MgFeGa4O8 [F-43m] (at 9 GPa) was studied in GGA-PBEsol, where its volume equals 10.0 Å³/atom. Zr4Nb3N7 [C2/m] was studied in PET-MAD-S 1.6 (machine-learned potential) (remark: without LO-TO splitting), where its top optical phonon equals 543 cm-1. Within r²SCAN, Li4MnTeO6 [C2] is found to have a computed gap between filled and empty bands at the mesh's k-points, which can be wider than the band gap (0 if under 0.1 eV) of 1.31 eV. Within GGA-PBEsol, LaYH6O6 [P-6, hexagonal] is found to have a lowest optical phonon at the zone centre (negative if imaginary) of -195.9 cm⁻¹, a mean electronic relative permittivity of 3.484, a long-wavelength refractive index (mean over directions) of 1.867 and a birefringence (extraordinary less ordinary index) of 0.072. Within PET-OMAD-S (machine-learned potential), Be2C [Fm-3m] (-2.25% uniaxial strain along [111], other dimensions held) is found to have an energy relative to the unstrained cell of 5.083 meV/atom and a uniaxial stress, positive in tension of -11.17 GPa. Within rev-vdW-DF2, TiCrB [P-62m, hexagonal] (remark: doubtful: it includes the strain energy of another functional's geometry) is found to have an energy of formation of -0.46 eV/atom. Mg3PdCu8 [P-4m2] was studied in EAM (force field), where its volume equals 14.7 Å³/atom. Within r²SCAN, Cs2ZrBr3I3 [R3m, rhombohedral] (biaxially strained by +1% in the (0001) plane) is found to have a volume of 42.6 Å³/atom. LuScSi2O7 [C2, monoclinic] (at 8 GPa) was studied in vdW-DF-cx, where its volume equals 11.4 Å³/atom. Zr2MoCN2 [P3m1, trigonal] was studied in PET-MAD-S 1.6 (machine-learned potential), where its elastic constant C44 equals 145.0 GPa, its Poisson's ratio (Hill average) equals 0.288, its longitudinal speed of sound in a polycrystal equals 7.346 km/s, its transverse speed of sound in a polycrystal equals 4.008 km/s and its elastic Debye temperature equals 586.5 K. Experimentally, CaAgAs (P-62m) has a volume of 21.32 Å³/atom (diffraction). Within PET-OMAD-S (machine-learned potential), CaAgAs [P-62m, hexagonal] is found to have a volume of 20.6 Å³/atom. Within PET-OMat-S (machine-learned potential), InGa4AsSb4 [R3m] (remark: without LO-TO splitting) is found to have a top optical phonon of 212 cm-1. Within GGA-PBE, Sr2PbHf3O9 [P4/mmm] (+3.6% shear strain between [100] and [001]) is found to have a mean electron mass of 0.80 m_e. TaPtSe4 [P2/m] (on the lattice of TaPtS4) was studied in optB88-vdW, where its density of states within about 0.2 eV of the Fermi level equals 0.607 states/eV per atom. Within GGA-PBEsol, ZrHfN2 [P4/mmm] (on the lattice of ZrTiN2) is found to have an elastic constant C13 of 138.7 GPa, an elastic constant C33 of 899.9 GPa, an elastic constant C44 of 131.5 GPa, a Poisson's ratio (Hill average) of 0.276, a longitudinal speed of sound in a polycrystal of 7.549 km/s and a transverse speed of sound in a polycrystal of 4.200 km/s. In the lab, Fe (Im-3m) shows a C12 of 140 GPa (α, 298 K), a C44 of 116 GPa (α, 298 K), an ordered moment of 2.175 μB (α, for Fe, 300 K, spin moment), a Poisson's ratio of 0.28 (α, 293 K), a longitudinal speed of sound of 5.85 km/s (polycrystal, 293 K) and a transverse speed of sound of 3230 m/s, or 3.23 km/s (from measured elastic properties). Within optB86b-vdW, ferrite (Fe) is found to have an elastic constant C12 of 164.1 GPa, an elastic constant C44 of 116.0 GPa, a largest spin moment on one atom of 2.115 μB, a Poisson's ratio (Hill average) of 0.303, a longitudinal speed of sound in a polycrystal of 6.370 km/s and a transverse speed of sound in a polycrystal of 3.384 km/s. A 2D sheet of HfS2 was studied in LAK, where its electron affinity equals 4.91 eV. Within GGA-PBE, Y2Se2Te [I-4m2, tetragonal] is found to have a volume of 34.4 Å³/atom. Within GFN1-xTB (tight binding), AlB5N6 [R3, rhombohedral] is found to have a mean electron mass of 2.09 m_e. Within PET-OMAD-S (machine-learned potential), Si5Ge2Sn3 [R3m, rhombohedral] (-4.5% biaxial strain in (0001), no Poisson relaxation) is found to have an energy relative to the unstrained cell of 47.46 meV/atom and a mean in-plane stress, positive in tension of -7.607 GPa. Al2PAs [R3m, rhombohedral] (biaxially strained by -1.5% in the (0001) plane) was studied in GGA-PBEsol (remark: without LO-TO splitting), where its top optical phonon equals 426 cm-1. Within MACE-MPA-0 (machine-learned potential), Ca2ScNbO6 [P4/mmm, tetragonal] (remark: without LO-TO splitting) is found to have a top optical phonon of 800 cm-1. CoAg [P-6m2, hexagonal] (biaxially strained by -3% in the (11-20) plane) was studied in LDA, where its net moment equals 0.82 μB/atom. Within r²SCAN, NbMnSi2 [Pmn2_1, orthorhombic] is found to have a density of states within about 0.2 eV of the Fermi level of 0.421 states/eV per atom, a spin polarisation near the Fermi level of -5.80 % and a largest spin moment on one atom of 2.089 μB. TiHfCN [P4/mmm] was studied in MS2, where its density of states within about 0.2 eV of the Fermi level equals 0.267 states/eV per atom and its mean Fermi velocity equals 7.277 10⁵ m/s. A 2D sheet of HgPSeS2 (lattice parameters set to HgSbSeS2 values) was studied in LAK, where its ionization energy equals 6.44 eV. Ba2CeMoS6 [P4/mmm, tetragonal] was studied in GGA-PBE, where its net moment equals 0.14 μB/atom. Within LDA, NaAgCuF4 [Pc, monoclinic] is found to have a largest spin moment on one atom of 0.654 μB. Co3Fe [P-3m1, trigonal] was studied in r²SCAN (remark: doubtful: it includes the strain energy of another functional's geometry), where its energy of formation equals 0.03 eV/atom. Within SevenNet-l3i5 (machine-learned potential), Ge2SbAuTe5 [P3m1] is found to have an energy of formation of -0.08 eV/atom. In experiments on TiO2 (I41/amd), the electronic permittivity is 6.25 (anatase, at 600 nm), the refractive index is 2.554 (anatase, at 589 nm) and the size of the birefringence is 0.073 (anatase, at 589 nm, uniaxial negative). Within PBEsol+D3(BJ), anatase TiO2 is found to have a lowest optical phonon at the zone centre (negative if imaginary) of 142.2 cm⁻¹, a mean electronic relative permittivity of 6.654, a long-wavelength refractive index (mean over directions) of 2.579 and a birefringence (extraordinary less ordinary index) of -0.119. LaPbAlTiO6 [F-43m, cubic] was studied in HSE03, where its computed smallest direct gap equals 3.816 eV.